Computed values

1. NbAsP (C2/m), substitutional chlorine on the phosphorus site, substituted fraction x = 1/12: LDA (remark: doubtful: it includes the strain energy of another functional's geometry) substitution energy 0.41 eV
2. Pb5Se2Te3 (C2/m), (010) face, 12.6 Å thick film: PBEsol mean distance to the nearest neighbour 2.957 Å, distance between the film's outermost nuclei 9.780 Å, shortest distance between two atoms 2.838 Å
3. rock-salt HfC (Fm-3m), (001) surface, 9.2 Å film: vdW-DF2 (remark: doubtful: it includes the strain energy of another functional's geometry) surface energy 1.52 J/m2 [measured: HfC (phase not stated): mean surface energy = 2.13 J/m² (1723 K, multiphase equilibrium)]
4. BaSrZr2O6 (I-42m): PBEsol formation energy -3.39 eV/atom
5. ZnCd3Te4 (P-43m): WC (remark: doubtful: it includes the strain energy of another functional's geometry) formation energy -0.37 eV/atom
6. MgZn3O4 (Amm2): PBEsol lattice constant a 3.236 Å, lattice constant b 6.451 Å, lattice constant c 9.079 Å
7. Ruddlesden-Popper Ba2ZrO4 (I4/mmm), substitutional antimony on the zirconium site, substituted fraction x = 1/5: PBEsol lattice constant a 4.194 Å, lattice constant c 13.43 Å, mean distance from the doped site to its 6 nearest neighbours 2.142 Å, change in volume per atom 0.593 %
8. TaTi2Se6 (C2/m), 2D sheet, 2-layer: rev-vdW-DF2 work function 5.21 eV
9. Sr3As4 (Fdd2), (010) face, 4.4 Å thick film: r2SCAN mean distance to the nearest neighbour 2.767 Å, distance between the film's outermost nuclei 2.714 Å, shortest distance between two atoms 2.506 Å
10. AuCuSb2 (P-3m1), (10-10) face, 14.9 Å thick film: PBE+D3(BJ) work function 4.37 eV
11. Heusler MnCo2Si (Fm-3m), Pt substituting for Co, 1 in 16: PBEsol density of states within about 0.4 eV of the Fermi level 0.390 states/eV per atom, spin polarisation near the Fermi level 46.23 %, net spin moment of the cell 41 μB, largest spin moment on one atom 3.044 μB
12. Sr2SeS (P4/mmm), (110) face, 15.5 Å thick film: LDA (remark: doubtful: it includes the strain energy of another functional's geometry) surface energy 0.55 J/m2
13. Ta2TeS3, 2D sheet: PBEsol (remark: doubtful: the cell and its end members may not have kept one structure) energy of mixing from TaS2 and TaTe2 as such sheets -8.87 meV/atom
14. AlTaO4 (C2/m), (100) face, 5.8 Å thick film: PBEsol ionization potential 7.69 eV
15. PtPdSi (I-4m2): MACE-MPA-0 (machine-learned potential) (remark: doubtful) volume 15.6 Å³/atom
16. Au2AgSn (P-6m2): LDA density of states within about 0.4 eV of the Fermi level 0.460 states/eV per atom
17. beta-Co, neutral cobalt vacancy, 27 atoms/cell: PBEsol density of states within about 0.4 eV of the Fermi level 1.088 states/eV per atom, spin polarisation near the Fermi level -69.46 %, net spin moment of the cell 43.41 μB, largest spin moment on one atom 1.776 μB
18. chalcopyrite MgSiP2, (110) face, 8.1 Å thick film: HSE06@PBE calculated band gap 1.83 eV [measured: bulk MgSiP2 (chalcopyrite, I-42d): band gap = 2.34 eV (UV-vis-NIR transmittance)]
19. Ti3Nb3Al2C4 (P3m1), substitutional mercury on the aluminum site (next to 6 Al and 6 Nb), 12.5% Hg doping: PBEsol density of states within about 0.4 eV of the Fermi level 0.337 states/eV per atom
20. CuPt-ordered Ga2PAs (R3m), substitutional germanium on the gallium site (next to 3 As and 1 P), substituted fraction x = 1/14: LDA (remark: doubtful: it includes the strain energy of another functional's geometry) substitution energy 1.51 eV
21. Pb2ZrHfO6 (I4/m): mBJ hole mass (harmonic mean over directions) 0.819 m_e
22. TaWO3 (Cm): PBEsol density of states within about 0.4 eV of the Fermi level 0.313 states/eV per atom
23. As2Si3O9 (P63/m), 2D sheet, 2-layer: HSE06 ionization potential 7.59 eV
24. Ag3Al (Pmmn), (100) face, 9.2 Å thick film: r2SCAN+rVV10 work function 4.71 eV
25. TiTa2 (P-3m1), (0001) face, 8.5 Å thick film: PBEsol work function 3.72 eV
26. HfZrS4 (P2/m), sheet, 1 layer: LDA electron affinity 5.55 eV
27. ilmenite MgSnO3, neutral magnesium antisite on the tin site, 40 atoms/cell: PBE calculated widest gap near the Fermi level 2.627 eV, calculated gap between filled and empty levels 0.000 eV [measured: MgSnO3 (phase not stated): optical gap = 3.38 eV (film, direct allowed, spray-deposited from 1:1 Mg:Sn solution, annealed at 500 C, Tauc plot)]
28. BiSbTe3, substitutional silicon on the antimony site in a sheet, +0.8% in-plane biaxial strain, 25% Si doping: WC (remark: doubtful: the moment doesn't fit the electron count, so bands are partly filled on this k-mesh) net spin moment of the cell 0.735 μB, largest spin moment on one atom 0.120 μB
29. CdS, (110)-oriented slab, roughly 10 Å in thickness, outermost S sites occupied by O: PBEsol ionization potential 5.44 eV
30. Pt2S2SeTe (P3m1), 2D sheet, 1-layer: PET-MAD-S 1.6 (machine-learned potential) (remark: doubtful: it includes the strain energy of another functional's geometry) formation energy -0.39 eV/atom
31. RuNi (R-3m), (10-10) surface, 5.3 Å film: PBE surface energy 2.52 J/m2
32. TaWSi4 (P-1): PET-MAD-S 1.6 (machine-learned potential) shear modulus (Hill average) 150.1 GPa, Young's modulus (Hill average) 348.5 GPa, Poisson's ratio (Hill average) 0.161, longitudinal speed of sound in a polycrystal 6.235 km/s, transverse speed of sound in a polycrystal 3.963 km/s, elastic Debye temperature 540.6 K